Simulation summary

Q: What does r2SCAN give for PtSi (Pm-3m) (at 1.5 GPa)?
A: The cell volume per atom is 14 Å³/atom.
Experiment gives PtSi (Pnma) at ambient pressure a volume of 14.79 Å³/atom (diffraction).